Calculations on TiNb2N3 (space group P-3m1) (on the lattice of ZrNb2N3) with MS2 yield a DOS within ~0.2 eV of E_F of 0.480 states/eV per atom.
Calculations on Y3GaP4 (space group Pm-3m) (on the lattice of Y3InP4) with WC (remark: doubtful) yield a DOS within ~0.2 eV of E_F of 0.304 states/eV per atom.
With HSE06@PBE, we obtain for Ca3SSi (space group P3m1) (under 2 GPa pressure) a calculated minimum direct energy gap of 1.505 eV.
With EAM (force field), we obtain for Fe2Ni4PdPt (space group Pmmm) (remark: without LO-TO splitting) a highest phonon wavenumber at q = 0 (without LO–TO splitting) of 276 1/cm.
Calculations on AlGa2N3 (space group Cc) with PBE+D3(BJ) (remark: doubtful: it includes the strain energy of another functional's geometry) yield an energy per atom referenced to the Imm2 atomic arrangement of -0.090 meV per atom.
With r2SCAN, we obtain for Ag2Al3Cu2 (space group I4mm) a formation energy of -0.1 eV atom⁻¹.
With r2SCAN, we obtain for Hg6Se3TeS2 (space group P2) a calculated minimum direct energy gap of 0.908 eV.
Calculations on BiVS4 (space group P-6m2) (spins alternating (10-10) planes) with PBE+D3(BJ) yield a DOS within ~0.4 eV of E_F of 0.716 states/eV per atom, a largest single-site spin moment (m_max) of 0.449 Bohr magnetons and an energy relative to the ferromagnetically initialized configuration of -43.20 meV per V atom.
With PBEsol, we obtain for tetragonal perovskite NO2SrTa ((001) biaxial strain, ε = +2.4%) an atomic volume of 13 Å³/atom.
With MS2, we obtain for InAlPAs (space group Pmm2) (-1% uniaxial strain along [100]) a hole eff. mass (directional harmonic avg.) of 0.232 m0.
Calculations on AsTa (space group I4_1md) ((001) biaxial strain, ε = -0.5%) with MACE-MPA-0 (machine-learned potential) yield an atomic volume of 17 Å³/atom.
Calculations on ordered Ba0.5Sr0.5HfO3 (space group Pmm2) ((100) biaxial strain, ε = +3%) with r2SCAN yield a strain energy per atom of 27.57 meV per atom and an avg. in-plane stress (+ = tension) of 9.113 GPa.
Calculations on Mo4S3Te5 (space group P3m1) with rVV10 (remark: without LO-TO splitting) yield a highest phonon wavenumber at q = 0 (without LO–TO splitting) of 382 1/cm.
With PBE, we obtain for an atomically thin sheet of Cl2Zn (biaxial in-plane strain ε = +1%) a conduction band minimum below the vacuum level of 3.5 eV.
With PBEsol, we obtain for Rh a lattice parameter a of 3.779 angstrom, a crystal density of 12.66 g/cm^3 and a mean nearest-neighbor separation of 2.672 angstrom. When it is measured, a = 3.82 Å (fcc) and the density is 12.42 g/cm³ (293 K, X-ray).
With MEAM (force field), we obtain for hcp Cu (space group P6_3/mmc) ((11-20) biaxial strain, ε = +2%) (remark: without LO-TO splitting) a highest phonon wavenumber at q = 0 (without LO–TO splitting) of 196 1/cm.
Calculations on rutile O2Sn (+0.75% axial strain in the [001] direction) with revPBE yield a strain energy per atom of 0.566 meV per atom and a uniaxial tensile stress (negative in compression) of 1.824 GPa.
Calculations on ordered W0.5Mo0.5S1.5Se0.5 (space group P3m1) (under 1 GPa pressure) with PBE+D3(BJ) yield an atomic volume of 18 Å³/atom.
With PBE, we obtain for C2Cd2Co3Ni3 (space group P4mm) a magnetic moment of 0.1 Bohr magnetons per atom.
With PBEsol, we obtain for NbNi3 (space group Pm-3m) (under 7.5 GPa pressure) a Debye temperature Θ_D from the average sound velocity of 283.3 K.
With PBE, we obtain for an atomically thin sheet of CrFeO4 (uniaxial strain ε_yy = +3%, y in-plane and ⊥ shortest lattice vector) a magnetic moment of 0.7 Bohr magnetons per atom.
With WC, we obtain for ordered Mg0.5Zn0.5O (space group R-3m) ((0001) biaxial strain, ε = -1.5%) a calculated minimum direct energy gap of 2.764 eV. Measurements on Mg0.5Zn0.5O (alloy, P63mc) find a band gap of 4.5 eV (film).
With mBJ, we obtain for ordered In0.25Sc0.25Al0.5N (space group Pm) (in the unit cell of InGaAl2N4) an electron effective mass m* of 0.35 m0.
Calculations on a sheet of HfPtS2Se2 (+0.8% biaxial strain in its plane) with SCAN yield a hole eff. mass (directional harmonic avg.) of 0.359 m0, a strain energy per atom of 1.047 meV per atom and an average in-plane stress (tensile positive) of 0.703 N/m.